Simulation summary

- (11-20)-oriented WC-type chromium monocarbide surface in P-6m2, No. 187, 5.3 Å film: MACE-MPA-0 (machine-learned potential) E_surf 2.97 J m⁻²
- Hf2ZrTiS8, sheet: GGA-PBE electron affinity χ 5.45 eV
- HfMoN2 in P3m1, No. 156: GGA-PBEsol D(E) averaged from about 0.4 eV below to about 0.4 eV above EF 0.536 states/eV per atom
- AgAl6 in R-3, (11-20) surface, 3.8 Å film: PET-MAD-S 1.6 (machine-learned potential) E_surf 1.04 J m⁻²
- PtNiSi in F-43m, No. 216: GGA-PBEsol D(E) averaged from about 0.4 eV below to about 0.4 eV above EF 0.440 states/eV per atom
- Bi2Sb2SeTe5 in Cm, neutral Sb vacancy (next to 3 Se and 3 Te), 30-atom cell: PBE+D3(BJ) (remark: doubtful) M_tot per cell 0.203 Bohr magnetons, highest spin moment of any atom 0.014 Bohr magnetons
- (001)-oriented C49-titanium disilicide surface, 5.3 Å film: DFT-LDA work function φ 4.69 eV; vs experiment: TiSi2 (Fddd): work function = 4.1 eV
- La2PtAu in Amm2: PET-OMat-S (machine-learned potential) modulus of rigidity (Hill average) 18.27 GPa, isotropic Young's modulus in the Voigt–Reuss–Hill (VRH) scheme 50.68 GPa, Poisson's ratio νH in the Hill approximation 0.387, isotropic aggregate VP 3.091 km/s, transverse wave speed cT in a polycrystalline solid 1.326 km/s, Debye temperature from elastic wave velocities 149.1 K
- TiNbCN in C2/m, No. 12: GGA-PBEsol D(E) averaged from about 0.2 eV below to about 0.2 eV above EF 0.353 states/eV per atom, modulus of rigidity (Hill average) 195.4 GPa, isotropic Young's modulus in the Voigt–Reuss–Hill (VRH) scheme 481.9 GPa, Poisson's ratio νH in the Hill approximation 0.233, isotropic aggregate VP 9.107 km/s, transverse wave speed cT in a polycrystalline solid 5.370 km/s; vs experiment: TiNbCN (alloy, Fm-3m): Young's modulus = 460 GPa (sound velocity), Poisson's ratio = 0.22 (sound velocity)
- hexagonal tungsten carbide in P-6m2, No. 187, point defect F_C, 1 in 18: r²SCAN unit-cell parameter a 2.918 Å, unit cell dimension c 2.847 Å, mean distance between the dopant and its 6 nearest neighbours 2.288 Å, relative change in volume per atom 0.817 %
- GeSb2Se2Te2, neutral Ge-on-Sb antisite (next to 6 Te) in a sheet, 28-atom cell, from the pure elements: MACE-MPA-0+D3(BJ) (machine-learned potential) ΔEf -0.13 eV
- (11-20)-oriented GaAlBAs3 surface in P3m1, No. 156, 9.6 Å film: revPBE theoretical lowest direct bandgap 0.910 eV